First-principles data

- Ga<sub>2</sub>In<sub>4</sub>LaPd [P4/mmm, tetragonal], indium-site magnesium, 1 out of 16: DFT (PBEsol) density of states within about 0.4 eV of the Fermi level 0.305 states/eV per atom
- Cu<sub>8</sub>In<sub>3</sub>Mg [P3m1, trigonal], indium-site germanium (next to 12 Cu, 3 In and 1 Mg), 1 out of 9: HSE06 hybrid DFT density of states within about 0.4 eV of the Fermi level 0.185 states/eV per atom
- AsPtSb(0 0 1) [P2<sub>1</sub>3, cubic], 12.4 Å slab: rMS-RPBEl electron affinity 4.66 eV
- chalcopyrite AgAlS2 [I-42d], Bi substituting for Ag, 1 in 8: r2SCAN meta-GGA (remark: doubtful: the cells may differ in a second way, such as a distortion that only some of them made, so their differences needn't come from the stated change) mean distance from the doped site to its 4 nearest neighbours 2.790 Å
- PbFCl-type BaFI, fluorine-site sulfur, 1 out of 8: r2SCAN meta-GGA lattice constant a 4.775 Å, lattice constant c 7.969 Å, mean distance from the doped site to its 4 nearest neighbours 2.951 Å, change in volume per atom 3.610 %
- Pd<sub>3</sub>Ti<sub>5</sub>(1 1 0) [P4/mmm, tetragonal], 6.1 Å slab: vdW-DF2 work function 3.73 eV
- B<sub>2</sub>V<sub>3</sub> [P4/mbm, tetragonal]: r²SCAN-L density of states within about 0.4 eV of the Fermi level 0.394 states/eV per atom
- cassiterite (O<sub>2</sub>Sn), tin-site nickel, 1 out of 8: HSE06 hybrid DFT (remark: doubtful) theoretical widest gap near the Fermi level 1.584 eV; vs lab value: undoped O2Sn (P42/mnm): band gap 3.5 eV (approximate)
- O<sub>6</sub>PrSbSr<sub>2</sub> [P2<sub>1</sub>/c, monoclinic], neutral praseodymium vacancy, 40-atom cell, chemical potentials of the pure elements: r2SCAN meta-GGA (remark: doubtful: it includes the strain energy of another functional's geometry) defect formation energy 7.95 eV
- Hf<sub>2</sub>NbS<sub>3</sub>Te<sub>3</sub> [P3m1, trigonal], tellurium-site antimony (site 2 of 3), 1 out of 12: rVV10 density of states within about 0.4 eV of the Fermi level 0.473 states/eV per atom
- HfN<sub>4</sub>Ti<sub>2</sub>V [P4mm, tetragonal], titanium-site zirconium (site 1 of 2), 1 out of 8: HSE06 hybrid DFT density of states within about 0.4 eV of the Fermi level 0.407 states/eV per atom
- IrO<sub>5</sub>SrZn [C2/c, monoclinic]: BEEF-vdW density of states within about 0.4 eV of the Fermi level 0.469 states/eV per atom, spin polarisation near the Fermi level -1.72 %, largest spin moment on one atom 1.123 μB
- α-O<sub>3</sub>U(10-10) [P-3m1, trigonal], 13.0 Å slab: rVV10+U surface energy 0.86 J/m2
- CdSeTeZn [I2<sub>1</sub>2<sub>1</sub>2<sub>1</sub>, orthorhombic], neutral tellurium self-interstitial, 32-atom cell, chemical potentials of the pure elements: DFT (PBEsol) defect formation energy 1.89 eV
- InNa<sub>2</sub>O<sub>4</sub>Rh [P2/m, monoclinic], sodium-site magnesium (site 1 of 2), 1 out of 8: HSE06 hybrid DFT (remark: doubtful: it includes the strain energy of another functional's geometry) substitution energy -0.51 eV
- InOY<sub>3</sub> [P6<sub>3</sub>/mmc, hexagonal], oxygen-site sulfur, 1 out of 6: HSE06 hybrid DFT density of states within about 0.4 eV of the Fermi level 0.737 states/eV per atom
- CoIr<sub>2</sub>Ni, (100)-oriented film, ≈7 Å thick, Co → Fe substitution at the outermost Co sites: HSE06 hybrid DFT (remark: doubtful) net moment 1.08 μB/atom
- bixbyite Mn<sub>2</sub>O<sub>3</sub> [Ia-3, cubic], neutral interstitial hydrogen, 40-site supercell: DFT-LDA theoretical gap between filled and empty levels 0.000 eV
- Sr2SnO4 [Cmce], Cd substituting for Sr, 1 in 8: r2SCAN meta-GGA theoretical widest gap near the Fermi level 3.026 eV, theoretical gap between filled and empty levels 3.026 eV; vs lab value: undoped Sr2SnO4 (Cmce): optical gap 4.6 eV (roughly, at an unstated temperature, by optical absorption)
- AsBa<sub>2</sub> [Pnma, orthorhombic], arsenic-site germanium, 1 out of 8: r²SCAN+SOC (remark: doubtful: it includes the strain energy of another functional's geometry) substitution energy 1.22 eV
- Mo<sub>2</sub>Ta<sub>3</sub>(1 1 0) [I4/mmm, tetragonal], 6.8 Å slab: N12 density of states within about 0.2 eV of the Fermi level 0.966 states/eV per atom
- AlF<sub>6</sub>Fr<sub>2</sub>Tl(1 1 0) [Fm-3m, cubic], 12.9 Å slab: HSE06 hybrid DFT theoretical band gap 5.91 eV
- Mn<sub>2</sub>Ni<sub>9</sub>Pt [Cmmm, orthorhombic], neutral interstitial carbon, 24-site supercell: r2SCAN meta-GGA density of states within about 0.4 eV of the Fermi level 0.858 states/eV per atom, spin polarisation near the Fermi level -45.90 %, net spin moment of the cell 25.57 μB, largest spin moment on one atom 3.710 μB
- Zr2TiTe6 [C2/m], sheet, 1 layer: r²SCAN+rVV10 theoretical band gap 0.00 eV
- Ir4Cu [I4/m]: DFT (PBEsol) density of states within about 0.4 eV of the Fermi level 0.920 states/eV per atom, shear modulus (Hill average) 176.3 GPa, Young's modulus (Hill average) 450.6 GPa, elastic constant C11 528.7 GPa, elastic constant C12 240.7 GPa, elastic constant C13 245.5 GPa
- Al<sub>5</sub>AsN<sub>4</sub> [Cm, monoclinic], aluminum-site silicon (next to 4 N), 1 out of 15: HSE06 hybrid DFT substitution energy 1.61 eV
- Ca<sub>2</sub>SrTe<sub>3</sub>(10-10) [P-3m1, trigonal], 11.8 Å slab: GAM electron affinity 3.18 eV
- Ga<sub>3</sub>NPSb(0 1 0) [Cm, monoclinic], 5.6 Å slab: r2SCAN meta-GGA surface energy 0.63 J/m2
- Ba2AgAu4Sb3 [C222]: HSE06 hybrid DFT density of states within about 0.4 eV of the Fermi level 0.241 states/eV per atom
- AsSb<sub>2</sub>Sn<sub>3</sub> [I4/mmm, tetragonal], neutral tin vacancy (next to 1 As and 5 Sb), 30-atom cell, chemical potentials of the pure elements: r2SCAN meta-GGA defect formation energy 0.93 eV
- CuAlCl4 [I-4, no. 82], substitutional Zn impurity at the Cu site, 20% Zn: r²SCAN+D3(BJ) (remark: doubtful: it relaxed to a cell whose proportions differ from the given one's by over 8%) net spin moment of the cell 1 μB, largest spin moment on one atom 0.431 μB
- Sc2FeCo3 [P63/mmc], (10-10) surface, 12.6 Å film: r2SCAN meta-GGA net moment 1.00 μB/atom